First-principles data

At the HSE06 level, Ag2In (space group Cmcm) (+1.5% biaxial strain in the (001) plane, other dimensions held) (remark: without LO-TO splitting) shows a highest phonon wavenumber at q = 0 (without LO–TO splitting) of 146 cm^-1.

According to HISS, CuAl (space group Pm-3m) (biaxially strained by +0.8% in the (001) plane) (remark: without LO-TO splitting) has a highest phonon wavenumber at q = 0 (without LO–TO splitting) of 248 cm^-1.

According to PBEsol, Ru7Cu (space group Cmm2) (remark: without LO-TO splitting) has a highest phonon wavenumber at q = 0 (without LO–TO splitting) of 267 cm^-1.

At the optB88-vdW level, rhombohedral Sb (space group R-3m) (remark: without LO-TO splitting) shows a highest phonon wavenumber at q = 0 (without LO–TO splitting) of 149 cm^-1. Experiment gives Sb (R-3m) a highest zone-centre phonon of 150.1 cm⁻¹ (rhombohedral beta-antimony, Raman microscopy).

According to PET-OMAD-S (machine-learned potential), TeN2 (space group Fd-3m) (remark: without LO-TO splitting) has a highest phonon wavenumber at q = 0 (without LO–TO splitting) of 862 cm^-1.

According to r2SCAN, Cd3PbSTe3 (space group P3m1) (in the Cd3HgSTe3 lattice) (remark: without LO-TO splitting) has a highest phonon wavenumber at q = 0 (without LO–TO splitting) of 281 cm^-1.

At the PBEsol level, Al2ScZn (space group F-43m) (remark: without LO-TO splitting) shows a highest phonon wavenumber at q = 0 (without LO–TO splitting) of 283 cm^-1.

At the r2SCAN level, Ni4Zn3Al (space group I4/mmm) (P = 7.5 GPa) (remark: without LO-TO splitting) shows a highest phonon wavenumber at q = 0 (without LO–TO splitting) of 360 cm^-1.

According to PBEsol, CsNaOsO4 (space group I-4) (remark: without LO-TO splitting) has a highest phonon wavenumber at q = 0 (without LO–TO splitting) of 888 cm^-1.

At the PBEsol level, YRuAl2 (space group Cmcm) (in the YCoAl2 lattice) (remark: without LO-TO splitting) shows a highest phonon wavenumber at q = 0 (without LO–TO splitting) of 366 cm^-1.

At the SevenNet-l3i5+D3(BJ) (machine-learned potential) level, LuScO2BrCl (space group Pmm2) (remark: without LO-TO splitting) shows a highest phonon wavenumber at q = 0 (without LO–TO splitting) of 556 cm^-1.

At the PBEsol level, CdAl4As4Te (space group R3m) (in the CdAl4P4Te lattice) (remark: without LO-TO splitting) shows a highest phonon wavenumber at q = 0 (without LO–TO splitting) of 397 cm^-1.

According to r²SCAN+D3(BJ), KYSe2 (space group P-3m1) (remark: without LO-TO splitting) has a highest phonon wavenumber at q = 0 (without LO–TO splitting) of 225 cm^-1.

At the r2SCAN level, CdHg3S4 (space group R3m) (P = 0.5 GPa) (remark: without LO-TO splitting) shows a highest phonon wavenumber at q = 0 (without LO–TO splitting) of 292 cm^-1.

According to r2SCAN, SnSi5C6 (space group P-4m2) (remark: without LO-TO splitting) has a highest phonon wavenumber at q = 0 (without LO–TO splitting) of 914 cm^-1.

According to r2SCAN, Ag4CaAs2 (space group R-3m) (remark: without LO-TO splitting) has a highest phonon wavenumber at q = 0 (without LO–TO splitting) of 177 cm^-1.

According to MACE-MPA-0 (machine-learned potential), Ag2Ga3 (space group P-3m1) (remark: without LO-TO splitting) has a highest phonon wavenumber at q = 0 (without LO–TO splitting) of 153 cm^-1.

At the PET-OMat-S (machine-learned potential) level, BaAu2SnSe4 (space group I222) (remark: without LO-TO splitting) shows a highest phonon wavenumber at q = 0 (without LO–TO splitting) of 218 cm^-1.

At the r2SCAN level, HfRuTiSi2 (space group I-4m2) (on the lattice of HfRuNiSi2) (remark: without LO-TO splitting) shows a highest phonon wavenumber at q = 0 (without LO–TO splitting) of 664 cm^-1.

According to r2SCAN, AlGaPBi (space group Cc) (remark: without LO-TO splitting) has a highest phonon wavenumber at q = 0 (without LO–TO splitting) of 421 cm^-1.

At the r2SCAN level, SiGe3 (space group R3m) (-3% biaxial strain in the (0001) plane) (remark: without LO-TO splitting) shows a highest phonon wavenumber at q = 0 (without LO–TO splitting) of 426 cm^-1.

At the PBEsol level, SnB2TiS6 (space group R-3) (biaxially strained by +0.5% in the (0001) plane) (remark: without LO-TO splitting) shows a highest phonon wavenumber at q = 0 (without LO–TO splitting) of 809 cm^-1.

At the optB88-vdW level, TeCl3 (space group Cm) (remark: without LO-TO splitting) shows a highest phonon wavenumber at q = 0 (without LO–TO splitting) of 296 cm^-1.

At the PBEsol level, hcp cadmium metal (space group P63/mmc) (P = 6 GPa) (remark: doubtful: the k-mesh, or the interpolation on it, may be too coarse; without LO-TO splitting) shows a highest phonon wavenumber at q = 0 (without LO–TO splitting) of 156 cm^-1.